First-principles data

GFN1-xTB (tight binding) predicts that fcc Cu has a modulus of rigidity (Hill average) of 18.21 GPa, a Young's modulus E in the Hill approximation of 50.41 GPa, a c11 of 87.97 GPa, a c12 of 64.58 GPa, a c44 of 24.51 GPa and a Poisson's ratio (Voigt–Reuss–Hill average) of 0.384. As measured, it has a shear modulus of 44.1 GPa (polycrystal, 298 K, annealed), a Young's modulus of 117 GPa (bulk material), a C11 of 169.1 GPa (295 K, reviewed average of published adiabatic measurements), a C12 of 123 GPa (fcc, single crystal, 298 K), a C44 of 75.4 GPa (fcc) and a Poisson's ratio of 0.34 (fcc, 293 K). GFN1-xTB (tight binding) gives CuPt-ordered Ga2PAs (R3m) (+1% uniaxial strain along [11-20]) an E_strained − E_unstrained of 0.642 meV atom⁻¹ and a σ (uniaxial, tension positive) of 0.882 GPa.